First-principles data

wurtzite gallium(III) phosphide (space group P63mc, #186) (ε_biax = +1.5% in the (10-10) plane, all other strains zero) was studied in r2SCAN, where its frequency of the lowest Γ-point optical mode (negative values denote imaginary frequencies) equals 84.25 cm-1, its ⟨ε∞⟩ equals 9.344 and its directionally averaged long-wavelength refractive index equals 3.057. Measurements on unstrained GaP (F-43m) find an electronic permittivity of 9.11 and a refractive index of 3.31 (visible). Ba1 Ga1 Mg2 Zn1 (space group I4mm, #107) was studied in r2SCAN, where its ρ(300 K) equals 27.8 μΩ cm. CsRbBr2F2 (space group I4mm) (at 1 GPa) was studied in PBEsol, where its static relative permittivity equals 8.5. Se2 Sn1 Zn1 (space group Cm, #8) was studied in HSE06, where its frequency of the lowest Γ-point optical mode (negative values denote imaginary frequencies) equals 47.52 cm-1. Within PBEsol, PbHfO3 (lead hafnium oxide) (space group R-3, #148) is found to have a unit-cell edge length a of 5.511 angstrom, a ρ_calc of 8.746 g/cc, an avg. NN distance rNN of 2.118 angstrom and an average nearest-neighbor distance around Hf (CN = 6) of 2.084 angstrom. Within vdW-DF2, SrCdOTe (space group P63mc) is found to have a formation energy from the elements of -1.68 eV/atom. Within AM05, Au1 Co1 Si2 Sr2 (space group P-4m2, #115) (remark: not the ground state) is found to have a net spin moment of 0.17 μB per atom. Bi1 Fe2 O8 Sb1 (space group Immm, #71) (+2.4% [100] uniaxial strain, lateral dimensions fixed) was studied in TASK, where its maximum spin magnetic moment on a single atom equals 4.260 μB. Within LDA+SOC, MnSn4 (space group Fmmm) is found to have a net spin moment of 0.00 μB per atom. Within MACE-MPA-0+D3(BJ) (machine-learned potential), Sc2O2S (scandium oxysulphide) (space group P-3m1, #164) is found to have a formation energy from the elements of -3.28 eV/atom. Measurements on Sc2O2S (hexagonal, P63/mmc) find a formation enthalpy of -1828 kJ/mol, or -3.789 eV/atom (298 K). HgSe (mercuric selenide) (space group Pnma, #62) was studied in HSE06+D3(BJ), where its calculated direct band gap equals 0.841 eV. As measured, HgSe (F-43m) has a band gap of 0.0 eV (zero-gap material). Within HISS, Al3 Ru4 Ta1 (space group P4/mmm, #123) is found to have a calculated band gap of 0.00 eV. Within LDA, CaCl2-type ruthenium oxide (space group Pnnm, #58) is found to have a density of states N(E) averaged over approximately EF ± 0.4 eV of 0.703 states/eV per atom. Within PBEsol, Sc4PTe4 (space group C2/m) is found to have a density of states N(E) averaged over approximately EF ± 0.2 eV of 0.337 states/eV per atom. Within HSE06, Ga1 O4 Sr2 (space group I4/mmm, #139) is found to have a single-crystal elastic constant C44 of 10.08 GPa, a Voigt-Reuss-Hill Poisson ratio ν_VRH of 0.382, a polycrystalline longitudinal sound velocity of 5.377 km/s, a vt (polycrystal) of 2.347 km/s and a θD from the mean sound velocity of 330.3 K. Cs1 F6 Fr1 Pb2 (space group Fm-3m, #225) was studied in PET-MAD-S 1.6 (machine-learned potential), where its frequency of the lowest Γ-point optical mode (negative values denote imaginary frequencies) equals -50.89 cm-1.